DFT results

MoP [P-6m2, No. 187], -3% biaxial strain in the (11-20) plane; DFT (LDA); lowest optical-branch frequency at the BZ center (negative for an imaginary mode) 441.2 cm^-1
CsRb<sub>2</sub>Na<sub>3</sub>As<sub>2</sub> [R-3m, No. 166]; DFT-r2SCAN; maximum zone-centre vibrational frequency of the computational cell 275.9 cm^-1
CaZnAsCl [R-3m, No. 166]; DFT (LDA); c<sub>13</sub> 31.55 GPa; c<sub>33</sub> 45.21 GPa; c<sub>44</sub> 22.54 GPa; Poisson's ratio (Voigt–Reuss–Hill average) 0.272
FeIr3 [P4/mmm]; DFT (LDA); electronic density of states near the Fermi level (within about 0.4 eV) 1.102 states/eV per atom; largest single-site spin moment (m<sub>max</sub>) 2.173 μB
YNiGe [P4/nmm, No. 129]; MACE-MPA-0 (machine-learned potential); ΔE<sub>f</sub> -0.74 eV per atom
ScIn<sub>2</sub>AlN<sub>4</sub> [Cmmm, No. 65]; DFT-HSE06; atomic volume 11.2 Å³ per atom
Zr4GeC2S [P-6m2]; r2SCAN+rVV10; atomic volume 16.0 Å³ per atom
rutile GeO<sub>2</sub>, +3% shear strain between [001] and [100]; DFT (LDA); theoretical E<sub>gap</sub> 1.72 eV [measured: unstrained GeO2 (rutile, P42/mnm): band gap = 4.68 eV (10 K, optical absorption)]
wolframite-type NiMoO<sub>4</sub> [P2/c, No. 13], -1% biaxial strain in the (010) plane; optB88-vdW (remark: not the ground state); total magnetic moment per atom 0.33 μB per atom
Ag<sub>2</sub>HgSiTe<sub>4</sub> [I-42m, No. 121]; PET-OMat-S (machine-learned potential); atomic volume 32.5 Å³ per atom
In<sub>3</sub>B<sub>4</sub>P<sub>6</sub>As [R3m, No. 160]; DFT (LDA); electronic density of states near the Fermi level (within about 0.4 eV) 0.146 states/eV per atom
Cd<sub>5</sub>S<sub>2</sub>Te<sub>3</sub> [I-4m2, No. 119]; Stillinger-Weber (force field) (remark: without LO-TO splitting); top zone-centre optical mode 366 cm^-1